Calculated properties

PET-OMat-S (machine-learned potential) gives Ca7Bi3O2 (I4/mmm) a mean atomic volume of 25.7 A^3/atom. LDA predicts that NbSnPtS₆ (P3m1) (at 2 GPa) has a near-Fermi-level density of states (DOS, window half-width ≈ 0.2 eV) of 0.270 states/eV per atom. r2SCAN+D3(BJ) predicts that NbS₂ (Fmm2) has a near-Fermi-level density of states (DOS, window half-width ≈ 0.2 eV) of 0.892 states/eV per atom and a Fermi-surface average of vF of 2.288 10⁵ m/s. LDA gives Ti₂Co₄AgIr (P4/mmm) a near-Fermi-level density of states (DOS, window half-width ≈ 0.2 eV) of 1.025 states/eV per atom. PET-OMAD-S (machine-learned potential) gives Ba₄Al (I4/m) a mean atomic volume of 47.8 A^3/atom. LDA predicts that Co₄Au₅ (I4/mmm) (spins alternating (001) planes) has a calculated band gap Eg of 0.00 eV. r2SCAN gives SnAs2Se2Te2 (I-4m2) (remark: doubtful) a near-Fermi-level density of states (DOS, window half-width ≈ 0.2 eV) of 0.321 states/eV per atom. r2SCANh predicts that MgZn₂SSe₂ (Cmc2₁) has a calculated Eg^dir of 3.312 eV. mBEEF predicts that Ag7Pb (Fm-3m) has a formation energy of 0.04 eV per atom. PBEsol gives Fe₃Co₄Ni₅ (Pmm2) (+1.5% biaxial strain in the (001) plane, other dimensions held) a mean nearest-neighbour distance of 2.469 Å, a min. Fe–1NN distance of 2.459 Å and a maximum first-shell Fe–neighbour separation r_max of 2.505 Å. r2SCAN gives Ba2AuN (R-3m) a formation energy of -0.71 eV per atom. In the lab, KUO3 (Pm-3m) shows an ordered moment of 0.2 μB (for U, low-temperature neutron powder diffraction). LDA+U predicts that KUO3 (Pm-3m) has a largest atomic spin magnetic moment of 1.066 μB. optPBE-vdW predicts that ZrSnS₄ (Imm2) has a formation energy of -1.12 eV per atom. PET-MAD-S 1.6 (machine-learned potential) predicts that PbHfSe₃ (Amm2) has a formation energy of -1.01 eV per atom. Experiment gives Mn3Ge (phase not stated) a band gap of 0 eV (a metal, no gap). HSE06 predicts that Mn3Ge (I4/mmm) has a calculated band gap Eg of 0.00 eV. PBEsol gives WPtNi₂Al₄ (R3m) (+2.25% uniaxial strain along [11-20]) a mean atomic volume of 13.3 A^3/atom.